Computed values

We ran HSE06 on CsRbAuP (Ama2) and found that its calculated E_g is 1.55 eV.
When a (1 0 0)-oriented surface of LaTiAlGe2 (I-4m2) (t_film = 10.2 Å) is calculated with PBEsol, the calculated E_g is 0.00 eV.
When Fe5Ga (Cmmm) is calculated with r2SCAN+SOC, the calculated E_g is 0.00 eV.
We ran HSE06 on a (1 0 0)-oriented surface of Zr5TiC6 (C2/m) (t_film = 13.8 Å) and found that its calculated E_g is 0.00 eV.
When Ti4Fe2Ir4Pd2ZnGa3 (Fmm2) is calculated with HISS, the calculated E_g is 0.00 eV.
We ran r2SCAN0 on CsRbAg2SSe (Pm) and found that its calculated E_g is 3.50 eV.
We ran HSE06 on a (1 1 0)-oriented surface of FeB-type ZrGe (t_film = 6.8 Å) and found that its calculated E_g is 0.00 eV. In the lab, bulk ZrGe (Pnma) shows a band gap of 0 eV (metallic, no gap).
We ran HSEsol on a (11-20)-oriented surface of CsICl6 (R-3m) (t_film = 20.0 Å) and found that its calculated E_g is 3.06 eV.
When a (0 0 1)-oriented surface of Ti3B3N (Cmcm) (t_film = 7.5 Å) is calculated with HISS, the calculated E_g is 0.00 eV.
When a (1 1 0)-oriented surface of Rh2NiAl (Fm-3m) (t_film = 8.3 Å) is calculated with r2SCAN, the calculated E_g is 0.00 eV.
When a (1 1 0)-oriented surface of Ti3Ge (Cmcm) (t_film = 10.0 Å) is calculated with MVS, the calculated E_g is 0.00 eV.
When YScTa2Ir4Sb4 (Pm) is calculated with HSE06, the calculated E_g is 1.39 eV.
When a (0 1 0)-oriented surface of double perovskite MgLa2ZrO6 (t_film = 8.6 Å) is calculated with r2SCAN, the calculated E_g is 3.89 eV.
We ran SG4 on a (001) film of Ca2PtAs2 (about 10 Å thick (on the ordered crystal's own axes), with Bi for the outermost As) and found that its calculated E_g is 0.00 eV.
When a (1 1 0)-oriented surface of Ba2V2O7 (C2/m) (t_film = 6.2 Å) is calculated with HSE12s, the calculated E_g is 5.19 eV. As measured, bulk Ba2V2O7 (P-1) has a band gap of 3.09 eV (powder, UV-visible absorption edge).
We ran SCAN+rVV10 on a (1 1 0)-oriented surface of Zr3Te (P4/mmm) (t_film = 5.2 Å) and found that its calculated E_g is 0.00 eV.